Computed values

| Crystal | Space group | Case | experimental value | Theory | Remark | Atomic volume [Å^3/atom] |
|---|---|---|---|---|---|---|
| Ni4Cr | I4/m | - | - | MACE-MPA-0 (machine-learned potential) | - | 11 |
| hafnium lead carbide MAX phase | - | - | - | PET-MAD-S 1.6 (machine-learned potential) | - | 18 |
| SnSrP2O8 | C2/m | - | SnSrP2O8 (C2/c): volume 13.23 Å³/atom (293 K, diffraction) | r2SCAN+D3(BJ) | - | 13 |
| BiSeCl (bismuth selenide chloride) | R3m | - | - | vdW-DF | - | 34 |
| Al3In2PAs4 | I-4m2 | pressurized to 6 GPa | - | DFT (PBEsol) | - | 23 |
| PbSb2O6-type manganese(II) antimonate | - | - | volume 12.16 Å³/atom (298 K, diffraction) | DFT (r2SCAN) | - | 12 |
| Au2BaBP | I4mm | - | - | vdW-DF | doubtful: it relaxed to a cell whose proportions differ from the given one's by over 8% | 24 |
| CaZnOS (calcium zinc oxysulfide) | P6_3mc | +1.5% strain applied along the [11-20] axis | - | MACE-MPA-0 (machine-learned potential) | - | 18 |
| AgCo3C | Pm-3m | - | - | MACE-MPA-0 (machine-learned potential) | - | 11 |
| Pb3HgS4 | P4/mmm | - | - | HISS | - | 25 |
| ordered Sn0.4Si0.1Ge0.5 | Imm2 | (010) in-plane biaxial strain of -2% | - | GFN1-xTB (tight binding) | - | 27 |
| BiCa4Te2Br | I4/mmm | pressurized to 1.5 GPa | - | PBEsol0 | - | 30 |
| Al3CuRu2 | P4/mmm | - | - | BEEF-vdW | - | 14 |
| GaAl2Ag3Au3Y3 | Imm2 | - | - | HSE03 | - | 20 |
| GeSi3O8 | Cmmm | - | - | PET-OMAD-S (machine-learned potential) | - | 8 |
| Au4V | C2/m | - | - | BEEF-vdW | - | 18 |
| Bi2Sc6SbS3 | C2/m | +1.6% strain applied along the [010] axis | - | DFT (LDA) | - | 21 |
| Ga5PAs2Sb2 | Imm2 | - | - | DFT (r2SCAN) | - | 25 |
| CuY2LaO6 | Pm | - | - | DFT (PBEsol) | - | 13 |
| ZnInScMg | Pmmm | - | - | AM05 | - | 20 |
| AlNi2Y | P4/mmm | - | - | DFT (r2SCAN) | - | 15 |
| Sn4Cr | Im-3m | - | - | hybrid DFT (HSE06) | - | 26 |
| Al6GaSb7 | I-4m2 | - | - | DFT (PBEsol) | - | 29 |
| AlZr2Sc | I4/mmm | - | - | r2SCAN+SOC | - | 21 |
| MgZn4HgO6 | C2 | - | - | DFT (r2SCAN) | - | 10 |
| Ta (elemental tantalum) | Im-3m | +1% strain applied along the [001] axis | unstrained Ta (Im-3m): volume 18.06 Å³/atom (diffraction) | DFT (LDA) | - | 17 |
| ordered Sn0.9Si0.1 | R3m | - | - | DFT (LDA) | - | 31 |
| YZr3 | P-6m2 | - | - | mBEEF | - | 25 |
| CaAsPN4 | Cc | - | - | DFT (PBEsol) | - | 13 |
| Nb5TaZr2O12 | P1 | - | - | MACE-MPA-0+D3(BJ) (machine-learned potential) | - | 14 |
| ordered ZnS0.6Se0.4 | C2 | - | - | DFT (PBEsol) | - | 20 |
| SnCd3S2Te2 | P3m1 | pressurized to 6 GPa | - | DFT (r2SCAN) | - | 28 |